Calculated properties

Task: estimate the PBE+D3(BJ) result for SnPtS2Se2 (space group Pm).
Answer: a 5.377 angstrom, b 3.720 angstrom and cell length c 6.402 angstrom

Task: estimate the PBEsol result for a neutral gold vacancy (VAu) in orthorhombic Au2Ag (space group Immm) (27-atom cell).
Answer: near-Fermi-level density of states (DOS, window half-width ≈ 0.4 eV) 0.244 states/eV per atom

Task: estimate the PBEsol result for orthorhombic CoPtNiAl3 (space group Amm2).
Answer: enthalpy of formation -0.73 eV/atom

Task: estimate the PET-OMat-S (machine-learned potential) result for a neutral barium vacancy (VBa) in Ruddlesden-Popper Ba2ZrO4 (space group I4/mmm) (35-atom cell, from the pure elements).
Answer: formation enthalpy 7.25 eV

Q: What does PBE give for hcp technetium (10-10) (4.7 Å film) (remark: doubtful: it includes the strain energy of another functional's geometry)?
A: The surface energy per unit area is 2.56 J/m2.

Task: estimate the PBEsol result for MnP-type IrSi (space group Pnma).
Answer: enthalpy of formation -0.73 eV/atom
Experiment gives it a formation enthalpy of -128 kJ/mol (298 K).

Q: What does PBE give for a two-dimensional (2D) nanosheet of hexagonal NbSSe (space group P6_3mc) (2 layers)?
A: The near-Fermi-level density of states (DOS, window half-width ≈ 0.2 eV) is 0.903 states/eV per atom.

Q: What does PET-MAD-S 1.6 (machine-learned potential) give for triclinic ordered Sn0.5Si0.5S0.25Se1.75 (space group P1)?
A: The average volume per atom is 28.6 A^3/atom.

Q: What does r²SCAN give for a two-dimensional (2D) nanosheet of monoclinic ordered Sb2Se1.5Te1.5 (space group Pm) (1 layer) (remark: doubtful: it includes the strain energy of another functional's geometry)?
A: The enthalpy of formation is -0.15 eV/atom.

Q: What does r2SCAN+D3(BJ) give for ZrSnS4 (space group P2/m)?
A: The enthalpy of formation is -1.16 eV/atom.

Q: What does r²SCAN give for rhombohedral WSO6 (space group R-3)?
A: The conduction-band effective mass is 0.98 m₀.

Q: What does optB86b-vdW give for monoclinic Mg3Al2Cd2 (space group Cm) (remark: doubtful: it includes the strain energy of another functional's geometry)?
A: The enthalpy of formation is 0.02 eV/atom.

Q: What does PW91 give for cubic elpasolite Rb2KCrF6 (110) (9.5 Å film)?
A: The maximum site-projected spin moment is 2.773 μB.

Q: What does PBEsol give for the (11-20) surface of BaNa2S2 (space group P-3m1) (13.6 Å film)?
A: The calculated electronic band gap is 2.50 eV.

Q: What does PBE give for the (001) surface of InSb (space group Pa-3) (4.0 Å film)?
A: The ionization potential is 5.08 eV.
Experiment gives InSb (F-43m) an ionisation energy of 4.77 eV (photothreshold).

Q: What does HSE03 give for ScGaAlN3 (space group I4mm)?
A: The calculated electronic band gap is 1.75 eV.

Task: estimate the SevenNet-l3i5 (machine-learned potential) result for orthorhombic VNbO4 (100) (space group Imm2) (5.9 Å film).
Answer: surface energy per unit area 0.43 J/m2

Q: What does PBE+D3(BJ) give for monoclinic LuVAs2Cl2 (space group Pm)?
A: The enthalpy of formation is -0.86 eV/atom.

Q: What does LDA give for Te substituting for I in paraelectric SbSI (space group Pnma) (1 in 8) (remark: doubtful: it includes the strain energy of another functional's geometry)?
A: The ΔE_sub is 2.03 eV.

Q: What does r2SCAN+rVV10 give for BP (space group P63/mmc)?
A: The average volume per atom is 16.3 A^3/atom.
In the lab, BP (F-43m) shows a volume of 11.68 Å³/atom (diffraction).

Q: What does r2SCAN+rVV10 give for tetragonal BaCo2As2 (101) (space group I4/mmm) (11.0 Å film) (remark: doubtful)?
A: The near-Fermi-level density of states (DOS, window half-width ≈ 0.2 eV) is 0.558 states/eV per atom, the spin polarization near EF is -6.08 % and the maximum site-projected spin moment is 1.165 μB.

Task: estimate the PBE+D3(BJ) result for a substitutional arsenic impurity at the sulfur site (AsS) (site 2 of 4) in trigonal ordered W0.25Mo0.75SSe (space group P3m1) (25% As) (remark: doubtful).
Answer: net spin magnetic moment per cell 0.428 μB and maximum site-projected spin moment 0.210 μB

Task: estimate the HSE06@PBE result for the (10-10) surface of GaAl5N6 (space group P31m) (4.7 Å film).
Answer: ionization potential 6.27 eV

Task: estimate the PBE+D3(BJ) result for a neutral sulfur vacancy (VS) (site 1 of 3) in trigonal ordered GaSe0.625S0.375 (space group P3m1) (48-atom cell).
Answer: average nearest-neighbor outward relaxation at the defect site -0.278 angstrom and largest displacement of a host atom 0.278 angstrom

Q: What does HSE06@PBE give for the (11-20) surface of PbSiC2 (space group R3m) (6.8 Å film) (remark: doubtful: the step to a band edge, which was taken from another method's bands, may not hold here)?
A: The calculated smallest direct gap is 0.355 eV.

Task: estimate the PBE result for a neutral Te vacancy (site 5 of 5) in Ga7Te10 (space group R32) (34-atom cell).
Answer: average nearest-neighbor outward relaxation at the defect site -0.134 angstrom and largest displacement of a host atom 0.867 angstrom

Task: estimate the PBE result for the (10-10) surface of TiCrC2 (space group R-3m) (4.3 Å film) (remark: doubtful).
Answer: mean nearest-neighbour distance 1.931 angstrom, separation of the film's two opposite outermost atomic planes 3.783 angstrom and minimum nearest-neighbour distance 1.832 angstrom

Task: estimate the PBEsol result for the (100) surface of ZrO2 (space group Pca21) (5.3 Å film).
Answer: mean nearest-neighbour distance 2.006 angstrom, separation of the film's two opposite outermost atomic planes 4.504 angstrom and minimum nearest-neighbour distance 2.002 angstrom

Q: What does PET-OMat-S (machine-learned potential) give for orthorhombic CoNiGeSi (space group Pmc2_1)?
A: The softest optical mode frequency at q = 0 (negative if unstable) is 126.6 1/cm.

Q: What does PBEsol give for a substitutional hafnium impurity at the zirconium site (HfZr) (next to 3 C and 3 N) in trigonal Zr3CN2 (space group P-3m1) (1 in 12)?
A: The a is 3.251 angstrom, the cell length c is 7.933 angstrom, the doped-site bond distance d_avg, averaged over the 6 nearest neighbours is 2.286 angstrom and the relative change in mean atomic volume is -0.353 %.

Task: estimate the r²SCAN result for a substitutional antimony impurity at the cadmium site (SbCd) in orthorhombic CdInAlO4 (space group Imma) (1 in 4) (remark: doubtful: it includes the strain energy of another functional's geometry).
Answer: ΔE_sub 2.23 eV

Task: estimate the PBEsol result for 2H-gallium antimonide (10-10) (14.9 Å film).
Answer: calculated electronic band gap 0.40 eV
Experiment gives GaSb (P63mc) a band gap of 0.84 eV (nanostructure, monochromated valence EELS onset).